DFT results

Ba7O6 (P-3m1) by r²SCAN+rVV10 → modulus of elasticity in shear 13 GPa, E-modulus 36 GPa
SiS2-type BeCl2 by r²SCAN+rVV10 → D_calc 2.04 g/cm3, formation energy ΔE_cp relative to the most competing phases 16 meV atom⁻¹, cohesive energy of the solid 3.86 eV/atom; vs experiment: density = 1.9 g/cm³ (orthorhombic, 298 K); BeCl2 (phase not stated): cohesive energy = 258.9 kcal/mol
BeGeB22As24 (P-42m) by r²SCAN+rVV10 → K_0 136 GPa
Ge3SiO8 (P32) by r²SCAN → modulus of elasticity in shear 31 GPa, E-modulus 75 GPa
TaSn3Nd3PbO14 (P3121) by HSE06 (remark: 4f levels left out) → calculated E_gap 3.69 eV
Lu3Au3Sb4 (I-43d), temperature: 300, bands: hse06, doping: 19 by r²SCAN's bands fitted to HSE06's (with spin-orbit coupling) → band gap (+) or band overlap (−) of the band structure used, in HSE06 with SOC 0.90 eV
TiRu2Ge (Fm-3m), temperature: 300 by r²SCAN+rVV10 (remark: without scattering by electrons) → max. principal κ_L (300 K, BTE, r2SCAN) 27.80 W/m·K, isotopically pure average lattice thermal conductivity at 300 K (r2SCAN, BTE) 35.61 W/m·K, lattice thermal conductivity along the a axis at 300 K from the Boltzmann transport equation with r2SCAN 27.80 W/m·K, b-axis lattice thermal conductivity at 300 K from the Boltzmann transport equation with r2SCAN 27.80 W/m·K, c-axis phonon thermal conductivity κ_ph at T = 300 K (Boltzmann transport equation, r²SCAN meta-GGA) 27.80 W/m·K; vs experiment: thermal conductivity = 11.2 W/(m K) (polycrystal, 300 K, less the electrons' part, PPMS thermal transport)
Pb2Er3Dy3B2(1 1 3) surface (Amm2) by r²SCAN → surface formation energy 1.03 J/m²
Cd3MgSb8 (C222), temperature: 300, bands: hse06, carriers: holes, doping: 19 by AMSET without the carriers' screening of phonons (r²SCAN's bands fitted to HSE06's, with spin-orbit coupling) → p-type carrier mobility at 300 K computed with AMSET 156 cm² V⁻¹ s⁻¹, second-best-axis μ_p at 300 K computed with AMSET 132 cm² V⁻¹ s⁻¹, relative contribution of polar optical phonons to hole scattering in the pure crystal at 300 K 97 %, polar optical phonon scattering rate of holes in the pure crystal at 300 K 30.4 per ps, hole mobility at p = 10¹⁹ cm⁻³ and 300 K (AMSET) 104 cm² V⁻¹ s⁻¹, AMSET electrical conductivity at 300 K for a hole concentration of 10¹⁹ cm⁻³ 167 S/cm
Ta14Zn19Te18S4 (P-4m2) by r²SCAN → smallest principal plasma frequency 0.02 eV, free-carrier plasma frequency along the direction where it is highest 2.08 eV, Drude plasma frequency for E ∥ a 2.08 eV, ω_p (E ∥ b) 2.08 eV, unscreened plasma frequency along c 0.02 eV, Fermi velocity (RMS average) 3.93 10⁵ m/s
MgHf3CN3 (Pm-3m) by r²SCAN → lowest of the three principal plasma energies 4.88 eV, second-highest principal plasma energy divided by the highest 1, flat-surface solar absorptance 56 %, T_vis (daylight, 10 nm thick film) 75 %, Q_LSP (−ε′/ε″) at 633 nm 0.00, R at 633 nm 19 %
Sc2Li2O (Fd-3m) by r²SCAN+rVV10 (remark: the magnetic order is undecided) → maximum magnetic moment on an individual atom 0.23 μB, magnetization 0.16 T, spin polarization ratio at the Fermi energy (absolute value) 18 %
Ag3CuMg4Sb4 (I-4m2) by r²SCAN → E_f -0.26 eV/atom
SOF2 (P21) by HSE06+D3 → volume 16.9 A^3/atom
PtSe (P42/m) by r²SCAN → D_calc 11.46 g/cm3, cohesive energy of the solid 4.48 eV/atom
SnCaTe2 (C2/m) by r²SCAN+rVV10 → D_calc 5.33 g/cm3, formation energy ΔE_cp relative to the most competing phases 32 meV atom⁻¹, cohesive energy of the solid 3.74 eV/atom